r2SCAN+rVV10 gives Pb3 S1 Sn3 Te5 in Pmmm, no. 47 (+1.5% uniaxial deformation along [001]) a cell volume per atom of 31.9 A^3/atom. PW91 predicts that an ultrathin sheet of ordered Mo$_{0.5}$W$_{0.5}$S$_2$ has a theoretical smallest direct gap of 1.713 eV. r²SCAN predicts that CsMnI3 in P63/mmc (+1% biaxial strain in the (0001) plane) has a net spin moment of 0.00 μ_B/atom. AM05 predicts that Cl1 N2 Sc1 V2 in P$\bar{6}$m2, no. 187 has a theoretical bandgap of 0.00 eV. GGA-PBE predicts that Ge1 S1 Sn1 Te1 in Cm, no. 8 (under uniaxial strain of -3% in the [010] direction, other dimensions fixed) has an average nearest-neighbor distance of 2.672 angstrom, a distance from sulfur to the closest atom in its first coordination shell of 2.578 angstrom and a longest center-to-vertex distance in the S coordination polyhedron of 2.723 angstrom. GGA-PBEsol predicts that Lu1 O7 Sc1 Ti2 in C2/m, no. 12 has a configurational energy (C2 ordering taken as zero) of -2.316 meV atom⁻¹ and a hole effective mass (harmonic mean over directions) of 1.342 m₀. GGA-PBEsol predicts that Hg1 Se1 Te1 Zn1 in R3m, no. 160 ((10$\bar{1}$0) in-plane biaxial strain of -3%) has a cell volume per atom of 27.6 A^3/atom. GGA-PBEsol gives Ba2 O9 Sr1 Ti3 in Cmmm, no. 65 (-1.2% uniaxial deformation along [100]) a cell volume per atom of 12.2 A^3/atom. GGA-PBE predicts that cubic BaTiO$_3$ in Pm$\bar{3}$m, no. 221 has a theoretical bandgap of 1.85 eV. In experiments on BaTiO3 (Pm-3m), the band gap is 3.41 eV (thermal gap from high-temperature equilibrium conductivity (above 600 C), conductivity minimum vs PO2). GGA-PBE gives Co2 Fe3 Ni1 in Cmmm, no. 65 ((001) in-plane biaxial strain of +1%) a net spin moment of 2.06 μ_B/atom. DFT-LDA predicts that Ir1 Ru1 in P4/mmm, no. 123 has an average DOS within approximately ±0.2 eV of the Fermi level of 0.898 states/eV per atom and a Fermi velocity averaged over the Fermi surface of 6.973 10⁵ m/s. r²SCAN predicts that C1 N3 Nb1 W3 in P3m1, no. 156 has an average DOS within approximately ±0.2 eV of the Fermi level of 0.369 states/eV per atom. SCAN gives an ultrathin sheet of S2 W1 an average two-dimensional elastic modulus E$_{2D}$ of 150.8 N/m. DFT-LDA gives O6 Si2 Sn1 in C222, no. 21 a CBM effective mass of 0.62 m₀. DFT-LDA predicts that an ultrathin sheet of ordered AlSe$_{0.5}$S$_{0.5}$ (remark: without LO-TO splitting) has a highest Γ-point phonon frequency of 479 cm-1. DFT-LDA gives Hf1 S2 Sn1 Te2 in Pm, no. 6 an average DOS within approximately ±0.2 eV of the Fermi level of 0.268 states/eV per atom. r2SCAN+rVV10 gives Fe4 Ni1 in I4/mmm, no. 139 (remark: doubtful: it includes the strain energy of another functional's geometry) a heat of formation of -0.03 eV/atom. GGA-PBEsol predicts that B2 CoAl in Pm-3m (at 3 GPa) has a lattice parameter along the a axis of 2.808 angstrom, a density of 6.440 g/cc, an average nearest-neighbor distance of 2.432 angstrom, a distance from aluminum to the closest atom in its first coordination shell of 2.432 angstrom, a longest center-to-vertex distance in the Al coordination polyhedron of 2.432 angstrom and a relative change in volume ΔV/V$_0$ of -1.487 %. Measurements on CoAl (β, Pm-3m) at ambient pressure find a = 2.854 Å. Measurements on CoAl (B2, Pm-3m) at ambient pressure find a density of 6.14 g/cm³ (from lattice parameters). GGA-PBE gives Sn2GeSi5 in Cm (+1% uniaxial strain along [100]) a cell volume per atom of 24.6 A^3/atom. SevenNet-l3i5 (machine-learned potential) predicts that rock-salt InSb in Fm-3m (+1% biaxial strain in the (001) plane) has a cell volume per atom of 29.4 A^3/atom. In the lab, unstrained InSb (F-43m) shows a volume of 33.85 Å³/atom (diffraction). r²SCAN predicts that Mo1 Re1 S3 Se1 in P3m1, no. 156 ((0001) in-plane biaxial strain of +3%) has an average DOS within approximately ±0.2 eV of the Fermi level of 0.576 states/eV per atom. GGA-PBE gives Bi1 Ge1 Sb1 Te4 in I$\bar{4}$m2, no. 119 a heat of formation of -0.03 eV/atom. r²SCAN predicts that wurtzite AlSb has a cell volume per atom of 29.6 A^3/atom. As measured, AlSb (F-43m) has a volume of 28.86 Å³/atom (diffraction). PET-MAD-S 1.6 (machine-learned potential) gives B1 Bi2 Ga1 in P3m1, no. 156 an elastic constant C$_{44}$ of 27.28 GPa, a Hill-averaged Poisson ratio of 0.244, a polycrystalline longitudinal elastic wave velocity v$_l$ of 3.376 km s⁻¹, a shear sound speed (polycrystalline) of 1.964 km s⁻¹ and a θ$_D$ from elastic constants of 218.3 K.